DFT results

PBEsol run on tetragonal CuGaCl4 (space group #82) finished: formation energy = -0.95 eV/atom
rVV10 run on monoclinic Pb2Si3C3 (space group #6) finished: calculated band gap = 0.00 eV
SevenNet-0+D3(BJ) (machine-learned potential) run on monoclinic RhAlBr6 (space group #5), in the unit cell of RhAlCl6 finished: lowest optical phonon at the zone centre (negative if imaginary) = 65.36 cm⁻¹
MACE-MPA-0 (machine-learned potential) run on tetragonal Bi2O2Te (space group #139), +0.8% isotropic strain within the (001) plane finished: lowest optical phonon at the zone centre (negative if imaginary) = 22.12 cm⁻¹
MS-B86bl run on rhombohedral Lu2ZnTiO6 (space group #148), in the unit cell of La2ZnTiO6 (remark: doubtful: the cell isn't fully relaxed) finished: calculated band gap = 3.33 eV
LDA run on hexagonal TiTe (space group #187) finished: lowest optical phonon at the zone centre (negative if imaginary) = 257.2 cm⁻¹
r2SCAN+rVV10 run on tetragonal CdAg2TiS4 (space group #82) finished: formation energy = -0.82 eV/atom
LC-ωPBE run on monoclinic BiNbO4 (space group #15), +1% isotropic strain within the (001) plane finished: calculated band gap = 8.85 eV [experiment: unstrained BiNbO4 (phase not stated): band gap = 2.6 eV]
PET-OMat-S (machine-learned potential) run on Pt2B (space group P63/mmc), +0.75% biaxial strain in the (0001) plane finished: energy relative to the unstrained cell = 0.987 meV/atom, mean in-plane stress, positive in tension = 1.625 GPa
PBEsol run on rhombohedral Ca2In4SO7 (space group #160) finished: formation energy = -1.88 eV/atom
HSE06 run on cubic BAs, [001] axis strained uniaxially by +2% finished: calculated smallest direct gap = 3.979 eV [experiment: unstrained BAs (F-43m): smallest direct gap = 4.12 eV (298 K, ellipsometry)]
LDA run on CrRh2 (space group Cmcm) finished: density of states within about 0.2 eV of the Fermi level = 0.886 states/eV per atom
HISS run on Mo2SSe2Te (space group Pm) finished: calculated smallest direct gap = 1.857 eV
PBEsol run on tetragonal AgCuCdSiTe4 (space group #82), +2% isotropic strain within the (110) plane finished: volume = 29.5 Å³/atom
PET-OMAD-S+D3(BJ) (machine-learned potential) run on rhombohedral ZrS2 (space group #166) (remark: without LO-TO splitting) finished: highest zone-center phonon = 354 cm-1 [experiment: ZrS2 (P-3m1): highest zone-centre phonon = 335 cm⁻¹ (Raman at room temperature)]
DSH run on trigonal SrBeAsH (space group #156) finished: calculated band gap = 2.31 eV
r2SCAN+D3(BJ) run on Mg2GeSiN4 (space group I-4) (remark: doubtful) finished: hole mass (harmonic mean over directions) = 1.399 m_e
HSE12 run on Mg2STe (space group R3m) finished: calculated smallest direct gap = 2.590 eV
HSE06 run on orthorhombic MgCdZn2S4 (space group #38) finished: calculated band gap = 2.87 eV
PBEsol run on monoclinic Sc2Cu2S2TeSe (space group #8) finished: formation energy = -1.15 eV/atom
SevenNet-0 (machine-learned potential) run on tetragonal Y4P3Se (space group #139) finished: lowest optical phonon at the zone centre (negative if imaginary) = 93.05 cm⁻¹
r2SCAN run on orthorhombic ZrF4 (space group #43) finished: lowest optical phonon at the zone centre (negative if imaginary) = 77.71 cm⁻¹, mean electronic relative permittivity = 2.245, long-wavelength refractive index (mean over directions) = 1.498 [experiment: ZrF4 (monoclinic, C2/c): refractive index = 1.59 (at 589 nm)]
LDA run on tetragonal RhCu2Zn3 (space group #123) finished: calculated band gap = 0.00 eV
PBEsol run on rhombohedral Au2SnSb (space group #166) finished: elastic constant C13 = 85.88 GPa, elastic constant C33 = 96.45 GPa, elastic constant C44 = 40.64 GPa, Poisson's ratio (Hill average) = 0.413, longitudinal speed of sound in a polycrystal = 3.110 km/s, transverse speed of sound in a polycrystal = 1.195 km/s